First-principles data

When Au3Cu5Sn8 (P2/m) is calculated with LAK (remark: doubtful: it includes the strain energy of another functional's geometry), the ΔE_f is 0.1 eV per atom.
We ran rev-vdW-DF2 on SnBiSbSe4 (No. 160) and found that its ΔE_f is -0.4 eV per atom.
When W2B (ditungsten boride) (No. 140) is calculated with DFT (PBEsol), the ΔE_f is -0.3 eV per atom. Experiment gives it a formation enthalpy of -66.9 kJ/mol (tetragonal, 298 K).
We ran DFT (PBEsol) on SnSiO4 (C2) and found that its ΔE_f is -1.9 eV per atom.
When ThRhGa (P-62m) is calculated with DFT (PBEsol), the ΔE_f is -0.9 eV per atom.
We ran DFT (PBEsol) on TlBiSeTe (No. 160) and found that its ΔE_f is -0.3 eV per atom.
When Ca2NH (P-3m1) is calculated with MACE-MPA-0 (machine-learned potential), the ΔE_f is -0.8 eV per atom.
We ran DFT-LDA on ZrTiC2 (No. 123) (remark: doubtful: it includes the strain energy of another functional's geometry) and found that its ΔE_f is -0.8 eV per atom.
When Li2GaAlO4 (No. 12) is calculated with MACE-MPA-0 (machine-learned potential), the ΔE_f is -2.5 eV per atom.
When BaCeO2F2 (No. 160) is calculated with DFT (r2SCAN) (remark: doubtful: it includes the strain energy of another functional's geometry), the ΔE_f is -3.8 eV per atom.
When CoNiSi4 (No. 166) is calculated with DFT-LDA, the ΔE_f is -0.6 eV per atom.
We ran PBE+D3(BJ) on YCBr (No. 12) and found that its ΔE_f is -1.3 eV per atom.
We ran DFT-LDA on Cr12CdHgGe2 (Fm-3) (remark: doubtful: it includes the strain energy of another functional's geometry) and found that its ΔE_f is 0.2 eV per atom.
We ran PET-OMat-S (machine-learned potential) on Bi3Se4 (No. 166) (remark: doubtful: it includes the strain energy of another functional's geometry) and found that its ΔE_f is -0.3 eV per atom. In experiments on Bi3Se4 (R-3m), the formation enthalpy is -204.5 kJ/mol, or -0.3028 eV/atom (powder, 298 K, EMF of concentration cells).
When Hg2SSe (No. 156) is calculated with DFT (PBE) (remark: doubtful), the ΔE_f is -0.2 eV per atom.
When YCo4B (No. 191) is calculated with SevenNet-l3i5 (machine-learned potential), the ΔE_f is -0.3 eV per atom.
When W4S5SeTe2 (Cm) is calculated with r2SCAN+D3(BJ), the ΔE_f is -0.7 eV per atom.
When HfZrSe4 (C2/m) is calculated with PET-OMAD-S+D3(BJ) (machine-learned potential), the ΔE_f is -1.3 eV per atom.
When K2Na2H4SeS3 (No. 8) is calculated with DFT (r2SCAN), the ΔE_f is -0.8 eV per atom.
When hieratite (potassium hexafluorosilicate) is calculated with DFT (PBEsol), the ΔE_f is -3.2 eV per atom. In the lab, K2SiF6 (Fm-3m) shows a formation enthalpy of -2956 kJ/mol, or -3.4041 eV/atom (298 K).
When BiSbTe3 (No. 12) is calculated with vdW-DF-C09, the ΔE_f is -0.2 eV per atom.
We ran DFT (PBEsol) on marcasite-type osmium diantimonide and found that its ΔE_f is 0.0 eV per atom. As measured, OsSb2 (Pnnm) has a formation enthalpy of -22.2 kJ/mol (powder, high-temperature direct synthesis calorimetry).
We ran DFT (PBE) on B2 TiFe (remark: doubtful: it includes the strain energy of another functional's geometry) and found that its ΔE_f is -0.4 eV per atom. In the lab, it shows a formation enthalpy of -45 kJ/mol (at 298 K, by solution calorimetry).
When Mn2FeO6 (No. 64) is calculated with DFT-LDA (remark: not the ground state; doubtful: it includes the strain energy of another functional's geometry), the ΔE_f is -1.8 eV per atom.
We ran DFT (PBE) on CdBiS2Br (C2/m) and found that its ΔE_f is -0.6 eV per atom.
When B1 cesium iodide is calculated with DFT (PBEsol), the ΔE_f is -1.7 eV per atom. Experiment gives CsI (Pm-3m) a formation enthalpy of -348 kJ/mol, or -1.8 eV/atom (298 K).
We ran MACE-MPA-0 (machine-learned potential) on Ba2NaAgCu2O4 (No. 2) and found that its ΔE_f is -1.5 eV per atom.
When InGaTe2 (No. 187) is calculated with rev-vdW-DF2, the ΔE_f is -0.3 eV per atom.
We ran PBE+D3(BJ) on In3Ga3AsP5 (No. 8) (remark: doubtful: it includes the strain energy of another functional's geometry) and found that its ΔE_f is -0.3 eV per atom.
We ran PBE+D3(BJ) on InSb3SeTe5 (No. 6) and found that its ΔE_f is -0.2 eV per atom.
We ran DFT (r2SCAN) on K2PbSiTe4 (No. 12) (remark: doubtful: it includes the strain energy of another functional's geometry) and found that its ΔE_f is -0.5 eV per atom.
When Mg2SSe (No. 156) is calculated with SevenNet-l3i5 (machine-learned potential), the ΔE_f is -1.3 eV per atom.